Simulation summary

crystal, symmetry, system, theory, remark, result, experimental value
In3NAsSb(010) surface, Cm, d_slab = 8.2 Å, HSE06, doubtful: it includes the strain energy of another functional's geometry, surface formation energy 0.38 J/m^2, -
FePtCu2, I-4m2, "Ag substituting for Pt, 1 in 8", r2SCAN, -, substitution energy 1.65 eV, -
CsSnS3, -, "slab cut parallel to the (110) plane, about 7 Å thick, with tellurium in place of the outermost sulfur", LDA, -, theoretical minimum direct band gap 1.463 eV, -
NbVGe2Sb2, P4mm, -, HSE06, -, density of states within about 0.4 eV of the Fermi energy 0.190 states/eV per atom, -
CsVO3, Pbcm, "(010) surface, 18.2 Å film", HSE06, -, conduction band minimum below the vacuum level 2.54 eV, -
InGa2Te2Se, Cm, "two-dimensional structure, 1-layer", TASK, -, direction-averaged hole mass mh (harmonic mean) 0.504 m0, -
sillimanite (Al2SiO5), -, "Ge_Al center (6-fold site), sublattice concentration 1/8", SCAN+rVV10, doubtful, net spin magnetization integrated over the cell 1 μ_B; highest spin magnetic moment among all atomic sites 0.411 μ_B, -
CaAgP, P-62m, -, PBEsol, -, cell volume per atom 19.2 A^3/atom, volume 19.93 Å³/atom (diffraction)
Ba2AuIn4Ge3, C222, "Sb_Ge center (4-fold site), sublattice concentration 1/9", HSE06, -, density of states within about 0.4 eV of the Fermi energy 0.325 states/eV per atom, -
Y2PdGe2, P4/mbm, -, PBEsol, -, c33 165.4 GPa; c44 77.84 GPa; Voigt-Reuss-Hill Poisson ratio ν_VRH 0.294; polycrystalline longitudinal sound velocity 4.814 km/s; vt (polycrystal) 2.598 km/s; Debye characteristic temperature from elastic data 318.3 K, -
Pd4AuZn5(110) surface, P4/mmm, d_slab = 4.1 Å, HSE06, -, theoretical band gap 0.00 eV, -
LaPt2Ge(100) surface, Pnma, d_slab = 11.4 Å, r2SCAN, -, density of states within about 0.2 eV of the Fermi energy 0.541 states/eV per atom, -
SrSn4(110) surface, Cmcm, d_slab = 13.7 Å, r2SCAN, -, density of states within about 0.2 eV of the Fermi energy 0.456 states/eV per atom, -
pilsenite (Bi4Te3), -, "Be_Bi center (3-fold site), sublattice concentration 1/16", SCAN+rVV10, doubtful: it includes the strain energy of another functional's geometry, substitution energy 1.86 eV, -
Al8C3N4, R-3m, "Mn_Al center (next to 1 C and 3 N), sublattice concentration 1/24", PBEsol, -, density of states within about 0.4 eV of the Fermi energy 0.108 states/eV per atom; spin polarisation in the vicinity of the Fermi level 61.63 %; highest spin magnetic moment among all atomic sites 2.688 μ_B, -
ordered Hf0.5Zr0.5N(11-20) surface, P-6m2, d_slab = 6.3 Å, optB88-vdW, doubtful: it includes the strain energy of another functional's geometry, surface formation energy 2.72 J/m^2, -
Cd6HgTe7, P1, -, DSH, -, theoretical largest energy gap near the Fermi level 1.232 eV; theoretical HOMO-LUMO gap 1.232 eV, -
CoPd7, Fm-3m, "Ag_Pd center (next to 2 Co and 10 Pd), sublattice concentration 1/28", r2SCAN+rVV10, -, density of states within about 0.4 eV of the Fermi energy 0.938 states/eV per atom; spin polarisation in the vicinity of the Fermi level -41.88 %; net spin magnetization integrated over the cell 19.1 μ_B; highest spin magnetic moment among all atomic sites 2.403 μ_B, -
rutile VO2, P42/mnm, "(001) surface, 7.0 Å film", r2SCAN, doubtful, electron work function 4.71 eV, VO2 (P21/c): work function 4.81 eV
KPrS2, R-3m, "(11-20) surface, 4.1 Å film", r2SCAN, -, highest spin magnetic moment among all atomic sites 1.877 μ_B, -
YCuS2, P212121, -, r2SCAN, -, unit-cell parameter a 4.210 angstrom; lattice parameter b 6.058 angstrom; lattice parameter c 12.56 angstrom; ρ 4.492 g/cm3; mean NN distance 2.450 angstrom; shortest interatomic distance 2.379 angstrom, -
Rh5NiIn6, P2/m, "neutral Ni-on-In antisite (next to 6 In, 2 Ni and 6 Rh), 24-atom cell, from the pure elements", MACE-MPA-0 (machine-learned potential), doubtful, defect formation enthalpy ΔHf 1.26 eV, -
Po(10-11) surface, R-3m, d_slab = 13.1 Å, PBEsol+SOC, -, density of states within about 0.2 eV of the Fermi energy 0.469 states/eV per atom, -
TiPtS3Se, Cm, -, PBEsol+DMFT, -, largest paramagnetic-state d-shell local moment at long times 0.000 μ_B; largest instantaneous d-shell magnetic moment 1.462 μ_B, -
K5HBr4, I4/mmm, -, PBEsol, doubtful: it relaxed to a cell whose proportions differ from the given one's by over 8%, theoretical largest energy gap near the Fermi level 3.071 eV; theoretical HOMO-LUMO gap 3.071 eV, -
TiBi2(101) surface, I4/mcm, d_slab = 4.5 Å, r2SCAN, -, mean NN distance 2.752 angstrom; slab thickness d between the centres of the outermost atoms 3.049 angstrom; shortest interatomic distance 2.567 angstrom, -
BaN3Cl, P21/m, -, LDA, -, theoretical largest energy gap near the Fermi level 4.064 eV; theoretical HOMO-LUMO gap 4.064 eV, -
M-YTaO4, C2/c, "Cd_Ta center, sublattice concentration 1/4", LDA, -, theoretical largest energy gap near the Fermi level 3.672 eV; theoretical HOMO-LUMO gap 0.000 eV, "undoped YTaO4 (C2/c): optical gap 5.0 eV (single crystal, absorption edge from Tauc plots of polarized transmittance)"
AgInSn3, C2/m, -, r2SCAN+SOC, -, density of states within about 0.2 eV of the Fermi energy 0.442 states/eV per atom, -
PdNiSb(110) surface, F-43m, d_slab = 6.2 Å, PBEsol, -, theoretical band gap 0.00 eV, -
Ru3Ir(11-20) surface, P-6m2, d_slab = 8.1 Å, r2SCAN, -, mean NN distance 2.566 angstrom; slab thickness d between the centres of the outermost atoms 6.576 angstrom; shortest interatomic distance 2.531 angstrom, -
KNaS, Pnma, "Se_S center, sublattice concentration 1/8", PBEsol, -, substitution energy 0.07 eV, -